Calculated properties

Sr3Al2O6 (I4/mmm); DFT (LDA); formation energy: -3.3 eV/atom [lab value: Sr3Al2O6 (Pa-3): formation enthalpy -3544.7 kJ/mol, or -3.3398 eV/atom (298 K)]
YGaGe2 (P4/mmm); DFT-HSE06; density of states within about 0.2 eV of the Fermi level: 0.384 states/eV per atom; shear modulus (Hill average): 35.60 GPa; Young's modulus (Hill average): 92.42 GPa; elastic constant C11: 113.5 GPa; elastic constant C12: 50.89 GPa; elastic constant C13: 59.56 GPa
KYS2 (R-3m), +1% biaxial strain in the (11-20) plane; DFT-PBEsol; volume: 25 Å³/atom [lab value: unstrained KYS2 (R-3m): volume 25.54 Å³/atom (293 K, diffraction)]
YAgOSe (R-3m); DFT (LDA); lowest optical phonon at the zone centre (negative if imaginary): 81.58 cm⁻¹
Ta2WCo (Fm-3m); SevenNet-0 (machine-learned potential); shear modulus (Hill average): 33.94 GPa; Young's modulus (Hill average): 97.28 GPa; elastic constant C11: 284.3 GPa; elastic constant C12: 222.9 GPa; elastic constant C44: 36.26 GPa; Poisson's ratio (Hill average): 0.433
BaMgIn2Ge (Imm2); PET-OMat-S (machine-learned potential); shear modulus (Hill average): 13.56 GPa; Young's modulus (Hill average): 36.01 GPa; Poisson's ratio (Hill average): 0.328; longitudinal speed of sound in a polycrystal: 3.124 km/s; transverse speed of sound in a polycrystal: 1.581 km/s; elastic Debye temperature: 172.9 K
C49 zirconium disilicide; DFT-r2SCAN; density of states within about 0.2 eV of the Fermi level: 0.222 states/eV per atom; Drude plasma energy (mean over directions): 3.753 eV; resistivity times mean free path, ρλ (mean over directions): 23.80 10⁻¹⁶ Ω m²
NiCu2Zn (P4/mmm); LAK; density of states within about 0.2 eV of the Fermi level: 0.266 states/eV per atom
Al2CO (R-3m); PBE0; computed band gap: 2.5 eV
SrRhGa (P4/nmm), biaxial ε∥ = -0.75%, (001) plane; DFT (LDA); volume: 22 Å³/atom
InBPAs (Pmm2); DFT-HSE06 (remark: doubtful); computed band gap: 0.4 eV
BaCaNb2B8 (Immm); DFT-r2SCAN; formation energy: -0.4 eV/atom
Li2CaSi (F-43m); DFT-PBEsol; lowest optical phonon at the zone centre (negative if imaginary): 182.7 cm⁻¹; birefringence (extraordinary less ordinary index): 0.000
Ba2AuAs (Fm-3m); PET-OMAD-S (machine-learned potential); volume: 30 Å³/atom
wurtzite MgSe (P63mc), +0.75% uniaxial strain along [11-20]; DFT (LDA); energy relative to the unstrained cell: 0.184 meV/atom; uniaxial stress, positive in tension: 0.313 GPa
Cd2Au3Si (R-3m); DFT-HSE06 (remark: without LO-TO splitting); highest zone-center phonon: 314 cm-1
In3AlN2SbP (Cm); optB88-vdW; density of states within about 0.2 eV of the Fermi level: 0.110 states/eV per atom
CrPdFe2Ni2 (Imm2); DFT-r2SCAN (remark: not the ground state); lattice constant c: 6.553 Å; mean distance from Ni to its 6 nearest neighbours: 2.388 Å
rock-salt lanthanum nitride (Fm-3m); optB88-vdW; volume: 19 Å³/atom [lab value: volume 18.62 Å³/atom (diffraction)]
MgGa2Se4 (I-42m); PET-MAD-S 1.6 (machine-learned potential); volume: 25 Å³/atom
GaTlF6 (R-3); DFT-HSE06; computed band gap: 5.0 eV
CuGa2AsS2 (I-4m2); r2SCAN+D4+SOC; volume: 20 Å³/atom
ZrW2S5Se (Cm); DFT (LDA); computed band gap: 0.0 eV
zircon-type ScVO4 (I41/amd), at 2 GPa; BLYP; computed band gap: 2.8 eV [lab value: ScVO4 (I41/amd) at ambient pressure: optical gap 3.49 eV (77 K, lowest band of the luminescence excitation spectrum)]
NaK2Br3 (I4/mmm); TM; formation energy: -1.9 eV/atom
barium oxide (BaO) (P6_3/mmc), initial structure: wurtzite; DFT-r2SCAN; volume: 25 Å³/atom
Ta3Ru4Al (Cmmm); SevenNet-0 (machine-learned potential) (remark: without LO-TO splitting); highest zone-center phonon: 268 cm-1
orthorhombic zinc silicon nitride (Pna2_1), biaxial ε∥ = +0.5%, (001) plane; PBEsol+D3(BJ); computed band gap: 3.3 eV
Pt2NiGa (P4/mmm), [001], [100] shear strain component = +6.75%; HSE12s; computed band gap: 0.0 eV
ScHfIr2 (C2/m); DFT-r2SCAN; volume: 17 Å³/atom
MgZn2S2Se (I-4m2), +2.25% shear strain between [110] and [001]; DFT-r2SCAN; energy relative to the unstrained cell: 1.275 meV/atom; shear stress: 0.861 GPa
CsAcSeTe (R3m), uniaxial strain ε = -2.4% along [0001]; DSH; computed smallest direct gap: 3.757 eV